C4Si (space group R3m, #160), point defect N_C (site 8 of 8), 1/32 substitution
functional: HSE06+D3(BJ)
calculated widest gap near the Fermi level: 0.522 eV
calculated gap between filled and empty levels: 0.000 eV

lanthanum aluminum oxide (LaAlO3) (space group I4/mcm, #140), (100) slab, t_film = 10.8 Å
functional: DFT (LDA)
electron affinity: 3.00 eV

ordered WGe0.5Si1.5 (space group Pm, #6), point defect Si_W^0 (next to 2 Ge and 8 Si), 24 atoms per supercell, pure elements as reference
functional: SevenNet-l3i5 (machine-learned potential)
formation energy: 3.54 eV

ordered W0.5Mo0.5SSe (space group P-6m2, #187)
functional: HSE06+D3(BJ)-ATM
calculated widest gap near the Fermi level: 1.016 eV
calculated gap between filled and empty levels: 1.016 eV
experiment: W0.5Mo0.5SSe (alloy, P63/mmc): optical gap = 1.74 eV (nanostructure, UV-Vis absorbance)

ordered Si0.25Ge0.75O2 (space group P2, #3)
functional: PBEsol+D3(BJ)
remark: doubtful: it includes the strain energy of another functional's geometry
formation energy: -2.06 eV/atom

SrGa2Al2 intermetallic (space group Imm2, #44), point defect V_Ga^0 (5-fold site), 25 atoms per supercell, pure elements as reference
functional: PET-OMAD-S (machine-learned potential)
formation energy: 1.13 eV

L12 MnPt3 (space group Pm-3m, #221), point defect Cr_Mn, 1/8 substitution
functional: DFT (PBE)
substitution energy: 0.45 eV

vanadium tantalum oxide (VTaO4) (space group Cmmm, #65), point defect Vac_V^0, periodic cell with 24 atoms
functional: DFT (PBE)
density of states within about 0.4 eV of the Fermi level: 0.258 states/eV per atom
spin polarisation near the Fermi level: 94.94 %
net spin moment of the cell: 2.999 μB
largest spin moment on one atom: 1.407 μB

NiIn4 intermetallic (space group Ccce, #68), (110) slab, t_film = 10.9 Å
functional: DFT (r2SCAN)
calculated band gap: 0.00 eV

Pb3ZrTi2O9 (space group Pm), Hf substituting for Ti (5-fold site), 1 in 4
functional: PET-OMat-S+D3(BJ) (machine-learned potential)
substitution energy: -1.33 eV

tetragonal O3PbTi (space group P4mm, #99), point defect Al_Pb, x_Al = 10%
functional: DFT (PBE)
lattice constant a: 3.846 Å
lattice constant c: 4.780 Å
mean distance from the doped site to its 4 nearest neighbours: 1.806 Å
change in volume per atom: 0.402 %

CuAu-ordered AlGaN2 (space group P-4m2)
functional: CHGNet 0.3.0 (machine-learned potential)
volume: 11.2 Å³/atom